Mn<sub>3</sub>ZnC<sub>2</sub> (P6<sub>3</sub>/mmc), ferromagnetic order | r²SCAN (remark: doubtful) | volume: 10.5 Å3/atom
CaCdPH (P6<sub>3</sub>mc), -2% equibiaxial strain in (0001) | HSE06 | calculated band gap: 1.83 eV
C30H20OTe (P-1) | HISS+SOC (remark: doubtful) | CBM effective mass: 5.60 mₑ
NbCo<sub>2</sub>Al<sub>3</sub> (P4/mmm) | mBEEF | average DOS within approximately ±0.2 eV of the Fermi level: 0.495 states/eV per atom
Ta<sub>8</sub>V (I4/mmm) | PET-OMat-S (machine-learned potential) | ΔH<sub>f</sub>: 0.02 eV atom⁻¹
NiCo6Ag (P4/mmm) | HSE06 | net spin moment: 1.57 Bohr magnetons per atom
PtNi<sub>2</sub>Cu<sub>2</sub>Al<sub>5</sub> (P4mm) | MS1 | volume: 12.7 Å3/atom
CaLaAgSe3 (P21/m) | HSE06 | absorption edge at α = 10 μm⁻¹: 3.174 eV | reflectance at 589 nm: 22.20 % | refractive index n (λ = 589 nm): 2.782 | imaginary refractive index (589 nm): 0.011 | refractive index n (λ = 193 nm): 2.208 | imaginary refractive index (193 nm): 1.738
Fe<sub>2</sub>CoPd<sub>9</sub> (P4/mmm) | GGA-PBEsol | lattice parameter a: 3.814 Å | length of lattice vector c: 11.46 Å | theoretical density: 11.24 g/cc | average distance from each atom to its closest neighbor: 2.695 Å | d<sub>min</sub>(Pd–first shell): 2.693 Å | d<sub>max</sub> from Pd to its first coordination shell: 2.710 Å
Ca<sub>3</sub>W<sub>2</sub>N<sub>6</sub> (I4/mmm) | r²SCAN | volume: 13.6 Å3/atom
Cd2ZnTe3 (P3m1) | GGA-PBEsol | elastic constant C<sub>33</sub>: 77.47 GPa | elastic constant C<sub>44</sub>: 14.19 GPa | ν (Hill average): 0.334 | polycrystalline longitudinal sound velocity: 3.362 km/s | transverse sound velocity v<sub>t</sub> of the polycrystalline aggregate: 1.679 km/s | Debye temperature Θ<sub>D</sub> from the average sound velocity: 176.5 K
NiFe (R-3m) | GGA-PBEsol | volume: 10.7 Å3/atom; vs experiment: NiFe (P4/mmm): volume = 11.49 Å³/atom (diffraction)